| Compound | Space group | observed | Functional | Result |
|---|---|---|---|---|
| trigonal Ag2Ge2LaSr | P-3m1, No. 164 | - | r2SCAN | a-axis plasma energy 3.5 eV; ħω_p,c 1.2 eV |
| tetragonal Sn2YZn | P4/nmm, No. 129 | - | PBEsol with spin–orbit coupling | a-axis plasma energy 5.3 eV; ħω_p,c 4.0 eV |
| tetragonal Ca4In2N | I41/amd, No. 141 | - | r2SCAN | a-axis plasma energy 3.0 eV; ħω_p,c 1.5 eV |
| tetragonal Al3Au4 | I4/mmm, No. 139 | - | r2SCAN | a-axis plasma energy 5.2 eV; ħω_p,c 4.0 eV |
| DyZn2 | Imma | - | r2SCAN | ωp 4.3 eV; Fermi velocity vF (rms) 0.50 ×10⁶ m/s; density of states at the Fermi level for both spins 0.53 per eV per atom; electron-phonon coupling strength 0.49; transport e-ph coupling strength (λtr) 0.52; phonon energy at which the cumulative transport electron-phonon coupling reaches half its total 11 meV |
| La2Rh2Au | Cmmm | - | r2SCAN | ωp 3.8 eV; Fermi velocity vF (rms) 0.51 ×10⁶ m/s; electron–phonon coupling-weighted log-average phonon energy ħω_log 6.7 meV; root-mean-square phonon energy ħω_2 weighted by electron–phonon coupling 8.9 meV; electron-phonon coupling constant λ times mean square phonon energy 52 meV²; λ-weighted median phonon energy 6.1 meV |
| hexagonal Pt2SnY | P63/mmc, No. 194 | - | PBEsol with spin–orbit coupling | ωp 4.4 eV; Fermi velocity vF (rms) 0.55 ×10⁶ m/s; electron–phonon coupling-weighted log-average phonon energy ħω_log 12 meV; root-mean-square phonon energy ħω_2 weighted by electron–phonon coupling 14 meV; electron-phonon coupling constant λ times mean square phonon energy 61 meV²; λ-weighted median phonon energy 11 meV |
| 1T-CNb2S2 | P-3m1, No. 164 | - | r2SCAN | a-axis plasma energy 4.7 eV; ħω_p,c 0.86 eV |
| Ni3Sn-type Al3La | - | - | r2SCAN | ωp 3.5 eV; Fermi velocity vF (rms) 0.55 ×10⁶ m/s; density of states at the Fermi level for both spins 0.36 per eV per atom; electron-phonon coupling strength 0.28; transport e-ph coupling strength (λtr) 0.28; phonon energy at which the cumulative transport electron-phonon coupling reaches half its total 24 meV |
| alpha-AuTi | - | - | r2SCAN | a-axis plasma energy 4.5 eV; ħω_p,c 3.0 eV |
| PtSi | Cmcm | PtSi (Pnma): plasma energy = 3.69 eV (film, IR ellipsometry) | PBEsol with spin–orbit coupling | ωp 3.0 eV; Fermi velocity vF (rms) 0.55 ×10⁶ m/s; density of states at the Fermi level for both spins 0.18 per eV per atom; electron-phonon coupling strength 0.20; transport e-ph coupling strength (λtr) 0.20; phonon energy at which the cumulative transport electron-phonon coupling reaches half its total 11 meV |
| cubic BMg8Rh4 | Fd-3m, No. 227 | - | r2SCAN | ωp 3.8 eV; Fermi velocity vF (rms) 0.48 ×10⁶ m/s; density of states at the Fermi level for both spins 0.41 per eV per atom; electron-phonon coupling strength 0.40; transport e-ph coupling strength (λtr) 0.40; phonon energy at which the cumulative transport electron-phonon coupling reaches half its total 12 meV |